First-principles data

Formula & Symmetry & Case & Method & Remark & Result & measured \\
\hline
InNiCoSb & No. 51 & (100)-plane biaxial strain: -1.5% & DFT-PBEsol & - & average volume per atom 16.6 A^3/atom & - \\
TaW & No. 67 & - & SCAN & - & DOS near EF (about ±0.2 eV) 0.649 states/eV per atom; average vF 6.072 10⁵ m/s & - \\
SiCl3 & R-3 & - & PET-OMat-S+D3(BJ) (machine-learned potential) & - & bulk modulus B 6 GPa & - \\
GaCu2AgSe4 & No. 121 & - & DFT-PBEsol & - & enthalpy of formation -0.25 eV/atom & - \\
Bi2CaLi2Na2 & No. 166 & - & LDA (VWN) & - & effective mass of electrons 0.04 m₀ & - \\
Ba2FePtN & P4/mmm & at 4 GPa & DFT-HSE06 & - & theoretical bandgap energy 0.00 eV & - \\
NiCo2Zr3Si3 & No. 156 & - & BEEF-vdW & - & enthalpy of formation -0.39 eV/atom & - \\
MoReP2 & No. 194 & - & DFT-PBEsol & - & bulk modulus B 254 GPa & - \\
lutetium fluoride & No. 221 & uniaxial [001] strain of +2.4%, laterally clamped & DFT-PBEsol & - & avg. NN distance rNN 2.146 angstrom; smallest first-neighbour distance of fluorine 2.133 angstrom; maximum first-shell bond length around fluorine 2.184 angstrom & - \\
wurtz-stannite CdAg2GeS4 & - & - & PBE0 & - & theoretical bandgap energy 2.47 eV & CdAg2GeS4 (orthorhombic): band gap 2.32 eV \\
Sr2Cu2Al & R-3m & -1.2% biaxial strain in the (0001) plane & DFT-HSE06 & - & DOS near EF (about ±0.2 eV) 0.505 states/eV per atom & - \\
Ag6Au2Fe & No. 12 & - & optPBE-vdW & - & DOS near EF (about ±0.2 eV) 0.560 states/eV per atom; near-EF spin polarization -50.62 %; largest atomic spin magnetic moment 2.955 μB & - \\
IrN2 & P21/c & -2.25% biaxial strain in the (100) plane & DFT-HSE06 & - & maximum first-shell bond length around iridium 2.077 angstrom; strain component in the direction normal to (100) 0.891 % & - \\
Ru3MnV2 & No. 123 & - & PET-OMat-S (machine-learned potential) & not the ground state & average volume per atom 13.7 A^3/atom & - \\
ordered Mg2Sn0.5Si0.5O4 & No. 156 & uniaxial [1-100] strain of +2%, laterally clamped & PET-OMAD-S (machine-learned potential) & - & E_strained − E_unstrained 1.843 meV/atom; tension-positive uniaxial stress 2.408 GPa & - \\
BiBa3As4 & No. 71 & - & SevenNet-l3i5 (machine-learned potential) & - & average volume per atom 34.2 A^3/atom & - \\
NiRb2BrCl2I & No. 38 & - & PET-OMat-S (machine-learned potential) & - & lowest Γ-point phonon frequency excluding acoustic modes (imaginary reported as negative) 38.13 1/cm & - \\
Ag2BaO2 & No. 141 & - & DFT-HSE06 & - & theoretical bandgap energy 3.08 eV & - \\
RuScNaH6 & No. 216 & - & SevenNet-0 (machine-learned potential) & - & lowest Γ-point phonon frequency excluding acoustic modes (imaginary reported as negative) 139.1 1/cm & - \\
skippenite (Bi2Se2Te) & R-3m & +3.6% uniaxial strain along [0001] & BEEF-vdW & - & theoretical Eg (direct) 1.161 eV & unstrained Bi2Se2Te (alloy, R-3m): band gap 0.25 eV (ARPES at 10-80 K) \\
ordered SnS0.4Se0.2Te0.4 & No. 107 & - & PET-MAD-S 1.6 (machine-learned potential) & - & enthalpy of formation -0.32 eV/atom & - \\
Hf4BN3 & Pm-3m & - & SevenNet-0 (machine-learned potential) & - & polycrystalline shear modulus in the Voigt-Reuss-Hill approximation 124.5 GPa; E_Hill 325.6 GPa; elastic constant C11 540.0 GPa; elastic constant C12 152.8 GPa; elastic constant C44 91.96 GPa; Poisson's ratio (Hill) 0.307 & - \\
SbSe2 & No. 205 & - & rev-vdW-DF2 & - & average volume per atom 27.1 A^3/atom & - \\
beta-lead dioxide & No. 136 & (001)-plane biaxial strain: +2% & SCAN+rVV10 & - & theoretical bandgap energy 0.00 eV & unstrained PbO2 (β, P42/mnm): optical gap 1.7 eV \\